Simulation summary

Compound & Space group & Case & Method & Volume [Å³ per atom] & expt. \\
\hline
Hf1 O8 Ti2 Zr1 & Pm & - & MACE-MPA-0 (machine-learned potential) & 11.2 & - \\
Cd3 Mg1 S2 Se2 & Cm & -3% biaxial strain in the (001) plane & SevenNet-l3i5+D3(BJ) (machine-learned potential) & 25.6 & - \\
bismuth niobate & Cmmm & at 16 GPa & r²SCAN & 13.0 & BiNbO4 (P-1) at ambient pressure: volume 13.55 Å³/atom (diffraction) \\
Si5GeN8 & Pm & +3% uniaxial strain along [100] & PET-MAD-S 1.6 (machine-learned potential) & 10.8 & - \\
ordered Sc0.75In0.25N & C2/m & C2/m order with 46% unlike pairs & PET-OMat-S (machine-learned potential) & 11.9 & - \\
Bi1 Eu1 La4 Zn2 & I4/mcm & - & PBE+U & 31.6 & - \\
tetragonal silicon disulfide & I-42d & -1.5% uniaxial strain along [100] & GGA-PBE & 22.7 & unstrained SiS2 (I-42d): volume 21.34 Å³/atom (diffraction) \\
B2 IrAl & Pm-3m & - & DFT-LDA & 13.1 & - \\
zinc-blende indium nitride & - & at 4.5 GPa & GGA-PBE & 15.6 & InN (P63mc) at ambient pressure: volume 15.39 Å³/atom (diffraction) \\
Co1 Cu1 Ga1 Ni1 & F-43m & - & GGA-PBEsol & 11.3 & - \\
rock-salt zirconium nitride & Fm-3m & - & r²SCAN & 12.1 & volume 11.99 Å³/atom (diffraction) \\
Re1 S8 Ti2 W1 & P-6m2 & - & vdW-DF-C09 & 17.8 & - \\
CsCl-type thallium bromide & - & - & r²SCAN & 31.8 & volume 31.52 Å³/atom (diffraction) \\
NbPt3S6Se2 & P2/m & - & PBE+D3(BJ) & 18.8 & - \\
Au1 Ga1 Te2 & P4/nmm & +1.5% biaxial strain in the (001) plane & MACE-MPA-0 (machine-learned potential) & 25.7 & - \\
titanium nitride & - & - & GGA-PBE & 9.6 & volume 9.49 Å³/atom (diffraction) \\